SCAN+rVV10 run on Tl₂HgSnSe₄ (space group I4̄2m, no. 121), Te_Se center, 25% Te finished: computed largest spacing between adjacent energy levels near the Fermi level = 0.812 eV, computed occupied-unoccupied gap = 0.812 eV [expt.: undoped Tl2HgSnSe4 (I-42m): band gap = 1.26 eV]
r2SCAN+D3(BJ)-ATM run on LaHfNO₂ (space group I2₁2₁2₁, no. 24), C_N center, 1 in 6 finished: computed largest spacing between adjacent energy levels near the Fermi level = 1.288 eV, computed occupied-unoccupied gap = 0.448 eV [expt.: undoped LaHfNO2 (Pnma): band gap = 3.35 eV]
BEEF-vdW run on VGeO₄ (space group I4̄, no. 82), Geᵢ× center, 30-atom cell finished: computed largest spacing between adjacent energy levels near the Fermi level = 1.796 eV, computed occupied-unoccupied gap = 0.134 eV
B3LYP run on Cu₂InAlO₄ (space group C2/m, no. 12), V_In× center, 32-atom cell finished: computed largest spacing between adjacent energy levels near the Fermi level = 1.550 eV, computed occupied-unoccupied gap = 0.000 eV, total spin moment per cell = 3 Bohr magnetons, highest spin moment of any atom = 0.413 Bohr magnetons
PBEsol0 run on MgScInS4 (space group Imma) finished: computed largest spacing between adjacent energy levels near the Fermi level = 2.309 eV, computed occupied-unoccupied gap = 2.309 eV
r2SCAN meta-GGA run on layered lithium niobite, Ir_Li center, 12.5% Ir finished: computed largest spacing between adjacent energy levels near the Fermi level = 1.375 eV, computed occupied-unoccupied gap = 1.375 eV
DD-r2SCANH run on SrSnGeO₅ (space group C2/c, no. 15) finished: computed largest spacing between adjacent energy levels near the Fermi level = 5.813 eV, computed occupied-unoccupied gap = 5.813 eV
r2SCAN meta-GGA run on Cu2Ga2STe3 (space group C2) finished: computed largest spacing between adjacent energy levels near the Fermi level = 0.769 eV, computed occupied-unoccupied gap = 0.769 eV
v2-sregTM run on Mg₃V₂O₈ (magnesium orthovanadate) (space group Cmce, no. 64) finished: computed largest spacing between adjacent energy levels near the Fermi level = 3.511 eV, computed occupied-unoccupied gap = 3.511 eV [expt.: optical gap = 3.85 eV (fundamental absorption boundary, optical absorption)]
HSE06 hybrid DFT run on In2GaAl3Sb6 (space group Pm), Ge substituting for Sb (site 4 of 6), 1 in 24 finished: computed largest spacing between adjacent energy levels near the Fermi level = 0.996 eV, computed occupied-unoccupied gap = 0.000 eV
DD-PBE0 run on ilmenite cadmium metastannate (space group R3̄, no. 148) finished: computed largest spacing between adjacent energy levels near the Fermi level = 3.313 eV, computed occupied-unoccupied gap = 3.313 eV [expt.: band gap = 3.07 eV (ilmenite)]
HSE06 hybrid DFT run on Zn₃Al₂Sn₃N₈ (space group P4̄, no. 81) finished: computed largest spacing between adjacent energy levels near the Fermi level = 1.824 eV, computed occupied-unoccupied gap = 1.824 eV